Computed values

PbSnI4 (R-3m), +1% biaxial strain in the (0001) plane by DFT-HSE06 → calculated band gap 2.5 eV
GeHf2N4 (Pm, no. 6) by HSE06@PBE → calculated band gap 2.4 eV
GaIn2Sb3 (P3m1, no. 156) by revPBE+D3(BJ) → calculated band gap 0.0 eV
antifluorite K2S by GW (G0W0 from PBEsol) → calculated band gap 3.9 eV
Sn4Ge9Si3 (P3m1, no. 156) by DFT-r2SCAN → calculated band gap 0.0 eV
InGaSe3 (C2/m, no. 12) by DFT-r2SCAN → calculated band gap 0.0 eV
Ti3Ga (P63/mmc, no. 194), in the unit cell of Ti3Sn by DFT (LDA) → calculated band gap 0.0 eV
hcp Ru (P63/mmc), at 16 GPa by rSCAN → calculated band gap 0.0 eV [experiment: Ru (hexagonal, P63/mmc) at ambient pressure: band gap = 0 eV (a metal, no gap)]
Cd2SO4 (P2/c, no. 13) by revPBE → calculated band gap 1.8 eV
WMoS4 (P-6m2, no. 187), -1.5% biaxial strain parallel to (0001) by GW (G0W0 from PBE) → calculated band gap 1.3 eV [experiment: unstrained WMoS4 (alloy, P63/mmc): band gap = 1.4 eV (photoluminescence at ambient conditions)]
Cd2SSe (Pm, no. 6) by HSEsol → calculated band gap 1.5 eV
wurtzite BeO (P63mc) by HSE06@PBE → calculated band gap 9.5 eV [experiment: band gap = 10.4 eV]
CuAsBr4 (C2/m), at 1 GPa by PBE+D3(BJ) → calculated band gap 0.2 eV
TiNb5W2C4 (Pm, no. 6) by DFT-PBE → calculated band gap 0.0 eV
GeS, ultrathin sheet by GLLB-SC → calculated band gap 3.0 eV
ScGaAl2N4 (P-42m, no. 111) by LAK → calculated band gap 3.9 eV
Ruddlesden–Popper La2Ag2Ti3O10, at 10 gigapascals by SCAN → calculated band gap 1.4 eV
Sn3S2Se4 (C2/m, no. 12) by PBE+D3(BJ) → calculated band gap 0.6 eV
MoSe2, ultrathin sheet, uniaxial strain εyy = -1.2%, y in-plane and ⊥ shortest lattice vector by HSE03 → calculated band gap 2.0 eV
AlB4N4P (Cm), at 2.5 GPa by HSE06@PBE → calculated band gap 1.3 eV
Ti3AlN4 (Pm-3m), on the lattice of Sc3AlN4 by LAK → calculated band gap 0.0 eV
cubic CaZrO3 (Pm-3m), on the lattice of SrZrO3 by GW (G0W0 from PBEsol) → calculated band gap 4.8 eV
GeBiSb3Te7 (P3m1), -0.8% uniaxial strain along [1-100] by PBE0@PBE (remark: doubtful: the step to a band edge, which was taken from another method's bands, may not hold here) → calculated band gap 0.8 eV
In4SbAs3 (P-43m, no. 215) by PBEsol0 (remark: doubtful: the run may have ended in a false, metastable or unconverged electronic or spin state) → calculated band gap 0.0 eV
spinel CdIn2O4 (Fd-3m, no. 227), +2.25% biaxial strain parallel to (110) by DFT-PBEsol → calculated band gap 0.6 eV
Sc5InN6 (P2/m, no. 10) by DFT-PBE → calculated band gap 0.6 eV
Bi4PO4Cl (C2/m, no. 12) by HSE06@PBE → calculated band gap 1.0 eV
HfTeSe (P3m1, no. 156), in the unit cell of PdTeSe by optB88-vdW → calculated band gap 0.0 eV
2H-Ge by B3LYP → calculated band gap 0.9 eV
wurtzite CdS (P63mc, no. 186) by DFT-PBE → calculated band gap 1.2 eV [experiment: band gap = 2.45 eV (wurtzite)]
KLaBiTaO6 (P4mm) by HSEsol → calculated band gap 2.8 eV
LaY2ScO6 (P3m1, no. 156) by HSEsol → calculated band gap 5.1 eV